First-principles data

compound, symmetry, method, remark, result, lab value
LiScRhGe, No. 216, GGA-PBEsol, -, mean atomic volume 15 Å^3/atom, -
Li2CaZn2As2, R-3m, r²SCAN, -, magnetization M 0.0 μ_B/atom, -
Rb2PbGeCl6, Pc, HSE, -, computed electronic band gap 3.3 eV, -
Hg2MoO4·H2O, P1, r²SCAN, -, formation energy per atom -1.2 eV/atom, -
Ca3Rh2Ge3, Cmcm, GGA-PBEsol, -, mean atomic volume 20 Å^3/atom, -
YC3, Cmcm, r²SCAN, -, magnetization M 0.0 μ_B/atom, -
ZnIn2S4, No. 11, G0W0 with spin-orbit coupling, -, computed electronic band gap 2.8 eV, "ZnIn2S4 (P63mc): band gap = 2.46 eV (powder, diffuse reflectance)"
Tl2FeGaSe4, No. 121, r2SCAN+rVV10, -, formation energy per atom -0.5 eV/atom, -
KIF6, No. 148, "an optimally tuned hybrid (PBE-based, with a spin-orbit correction)", -, "offset of the lowest direct gap above the band gap, calculated with the optimally tuned hybrid 0.03 eV", -
Zn2VPO6, No. 146, r2SCAN+U, the magnetic order is undecided, magnetization M 0.2 μ_B/atom, -
KSrRhH6, No. 216, DD-r2SCANH with spin-orbit coupling, -, "bandgap difference (lowest direct − fundamental, DD-r2SCANH) 0.14 eV", -
MgTaCO, No. 129, r2SCAN+rVV10, -, mean atomic volume 10 Å^3/atom, -
HeCs2PdI6, No. 225, r2SCAN+rVV10, -, mean atomic volume 38 Å^3/atom, -
Re2P, No. 62, r²SCAN, -, density ρ 16.37 g/cm^3; formation energy ΔEcp relative to the most competing phases -54 meV/atom; crystal binding energy relative to isolated atoms 6.46 eV/atom; density of states at the Fermi energy 0.42 per eV per atom, "density = 16.4 g/cm³ (C23 type, X-ray density, X-ray powder diffraction)"
Bi2Sn2Te5, P-3m1, r2SCAN+rVV10, -, CBM effective mass 0.22 m_0, -
Li4ScTeBr5, No. 12, HSE, -, magnetization M 0.0 μ_B/atom, -
AuBe2, No. 227, r²SCAN, -, density ρ 10.86 g/cm^3; crystal binding energy relative to isolated atoms 3.79 eV/atom; density of states at the Fermi energy 0.12 per eV per atom, -
HgInSbTe, R3m, r2SCAN+rVV10, -, density ρ 6.73 g/cm^3; formation energy ΔEcp relative to the most competing phases 25 meV/atom; crystal binding energy relative to isolated atoms 2.35 eV/atom; density of states at the Fermi energy 0.00 per eV per atom, -
cubic perovskite SrSnO3, -, r²SCAN, -, r2SCAN electronic dielectric constant 3.86, -
defect chalcopyrite CdAl2Se4, -, an optimally tuned hybrid with spin-orbit coupling, -, computed electronic band gap 3.6 eV, "band gap = 3.08 eV (13 K, optical energy gap)"
Mn3SeS2, No. 44, r2SCAN+rVV10, -, largest atomic magnetic moment 4.12 μB; saturation magnetization 0.00 T; energy gain of the FM state over the most stable alternative spin configuration -186 meV per magnetic atom, -
LiNbSi2O7·3H2O, No. 1, r²SCAN, -, density ρ 2.81 g/cm^3; crystal binding energy relative to isolated atoms 5.02 eV/atom, -
LiGaSi2N4, No. 7, r2SCAN+rVV10, -, mean atomic volume 10 Å^3/atom, -
Y2PtAs2, No. 186, r²SCAN, -, formation energy per atom -1.5 eV/atom, -